{"formula": "(001) Ge2O6Sn surface", "sg": "C2/c", "case": "slab thickness = 7.9 Å", "xc": "r²SCAN", "calculated direct band gap [eV]": 1.721}
{"formula": "potassium palladium bromide (K2PdBr4)", "sg": "P4/mmm", "case": "Cu replacing Pd, 16.7% Cu substitution", "xc": "HSE06", "net spin magnetisation per cell [μ_B]": 1, "largest local spin magnetic moment μ_spin [μ_B]": 0.518}
{"formula": "O4SiZr", "case": "(110) slab, about 9 Å thick, with selenium in place of the outermost oxygen", "xc": "r²SCAN", "electron affinity χ [eV]": 4.05}
{"formula": "Cu3TaS2Te2", "sg": "Cmm2", "xc": "PBE", "conduction-band effective mass [m0]": 1.00}
{"formula": "Fe3Co2Ni intermetallic", "sg": "P4/mmm", "xc": "MEAM (force field)", "stiffness matrix element C44 [GPa]": 140.0}
{"formula": "CdMg3S3Se3Zn2", "sg": "P31m", "xc": "PBEsol", "formation energy per atom [eV atom⁻¹]": -1.02}
{"formula": "titanium tantalum silicide (TiTaSi2)", "sg": "Immm", "case": "(100) surface, slab thickness = 8.9 Å", "xc": "LDA", "remark": "doubtful", "density of states within about 0.2 eV of the Fermi energy [states/eV per atom]": 0.722}
{"formula": "(001) rock-salt InN surface", "case": "slab thickness = 13.9 Å", "xc": "PBEsol", "mean nearest-neighbour (NN) spacing [Å]": 2.308, "z_max − z_min of the slab's atomic positions [Å]": 11.58, "shortest nearest-neighbor distance [Å]": 2.298}
{"formula": "yttrium gallium oxide (YGaO3)", "sg": "R3c", "xc": "PBE", "volumetric mass density [g/cm³]": 5.849, "mean nearest-neighbour (NN) spacing [Å]": 2.021, "unit cell dimension a [Å]": 5.450, "unit-cell parameter c [Å]": 13.68, "average distance d_avg from Y to the 6 nearest atoms [Å]": 2.313, "average distance d_avg from Ga to the 6 nearest atoms [Å]": 2.028}
{"formula": "(100) As2Ga3P surface", "sg": "Pmn21", "case": "slab thickness = 5.9 Å", "xc": "WC", "electron affinity χ [eV]": 4.93}
{"formula": "B20 CoSi", "sg": "P213", "case": "(001) surface, 4.4 Å film", "xc": "SevenNet-0+D3(BJ) (machine-learned potential)", "surface energy γ [J m-2]": 2.23}
{"formula": "lanthanum yttrium oxide (LaYO3)", "sg": "P-3m1", "case": "(11-20) surface, slab thickness = 7.5 Å", "xc": "PBE", "electron affinity χ [eV]": 1.27}
{"formula": "Mo2S2SeTe", "case": "ultrathin sheet", "xc": "r²SCAN", "remark": "doubtful", "VBM depth below vacuum [eV]": 4.91}
{"formula": "GeLi4O2S2", "sg": "Cmcm", "xc": "rSCAN", "remark": "doubtful", "hole effective mass mh* harmonically averaged over directions [m0]": 1.134}
{"formula": "hafnium zirconium silicide (HfZrSi2)", "case": "(001) slab, roughly 12 angstroms thick, using the ordered phase's crystallographic axes, outermost zirconium atoms replaced by niobium", "xc": "PBE", "density of states within about 0.2 eV of the Fermi energy [states/eV per atom]": 0.508}
{"formula": "(111) L12 CuNi3 surface", "case": "slab thickness = 4.0 Å", "xc": "PBE", "remark": "doubtful: it includes the strain energy of another functional's geometry", "surface energy γ [J m-2]": 1.71}
{"formula": "aluminum indium gallium nitride (Al2InGaN4)", "sg": "Pm", "xc": "PBE", "K0 [GPa]": 166}
{"formula": "platinum nickel silicide (PtNiSi)", "sg": "I-4m2", "xc": "PBE", "unit cell dimension a [Å]": 3.923, "unit-cell parameter c [Å]": 5.541}
{"formula": "HfS2Te2W", "sg": "P3m1", "case": "Sb replacing Te (next to 3 W), site fraction 1/8", "xc": "r²SCAN", "remark": "doubtful: it includes the strain energy of another functional's geometry", "ΔE_sub [eV]": 0.91}
{"formula": "hafnium zirconium nitride (HfZrN2)", "sg": "P4/nmm", "xc": "PBEsol", "unit cell dimension a [Å]": 3.200, "unit-cell parameter c [Å]": 9.037}
{"formula": "(11-20) CGa2S surface", "sg": "R3m", "case": "slab thickness = 3.5 Å", "xc": "PBE", "electron affinity χ [eV]": 3.90}
{"formula": "zinc oxide (ZnO)", "case": "(10-10) surface, slab thickness = 11.2 Å", "xc": "PBE+rVV10L", "VBM depth below vacuum [eV]": 5.80, "observed": "ionisation energy = 8 eV ((10-10) face)"}
{"formula": "CdZrNi2In intermetallic", "sg": "Cmmm", "xc": "r²SCAN", "formation energy per atom [eV atom⁻¹]": -0.22}
{"formula": "RuCuAl4 intermetallic", "sg": "I422", "case": "neutral Cu vacancy, supercell size: 24 atoms", "xc": "PBE", "density of states within about 0.4 eV of the Fermi energy [states/eV per atom]": 0.502}
{"formula": "lithium zirconium molybdenum oxide (Li2ZrMoO6)", "sg": "R3", "case": "neutral Mo-on-Zr antisite defect, supercell size: 40 atoms", "xc": "PBE", "remark": "doubtful", "largest local spin magnetic moment μ_spin [μ_B]": 0.372}
{"formula": "(001) alpha-Cr surface", "case": "slab thickness = 9.8 Å", "xc": "PBEsol", "remark": "doubtful", "work function Φ [eV]": 3.77, "observed": "Cr (bcc, Im-3m): work function = 4.6 eV"}
{"formula": "hafnium zirconium oxide (Hf3ZrO8)", "sg": "P2/m", "case": "neutral Hf vacancy (site 2 of 2), supercell size: 24 atoms", "xc": "PBEsol", "average outward displacement of the defect's nearest neighbors [Å]": 0.193, "greatest distance moved by any host atom [Å]": 0.504}
{"formula": "tantalum titanium selenide (TaTi2Se6)", "case": "P replacing Se (next to 3 Ti) in a sheet, 8.33% P substitution", "xc": "r²SCAN", "work function Φ [eV]": 5.21}
{"formula": "cobalt tantalum niobium sulfide (Co2TaNb5S12)", "sg": "P321", "xc": "LAK", "density of states within about 0.4 eV of the Fermi energy [states/eV per atom]": 0.309}
{"formula": "BaO6Sb2", "sg": "P-31m", "case": "neutral Sb vacancy, supercell size: 27 atoms", "xc": "HSE06@PBE", "calculated widest band gap in the vicinity of the Fermi level [eV]": 1.875, "calculated E_LUMO − E_HOMO [eV]": 1.471, "net spin magnetisation per cell [μ_B]": 5, "largest local spin magnetic moment μ_spin [μ_B]": 0.414}
{"formula": "tin silicide (SnSi)", "sg": "Pmma", "case": "(100) surface, 4.3 Å film with H-terminated surfaces", "xc": "PBE", "surface energy referenced to the bulk and molecular H2 [J m-2]": 0.251}
{"formula": "Pb6S5Se", "sg": "C2/m", "case": "(010) surface, 6.3 Å film", "xc": "PBE", "remark": "doubtful: it includes the strain energy of another functional's geometry", "surface energy γ [J m-2]": 0.61}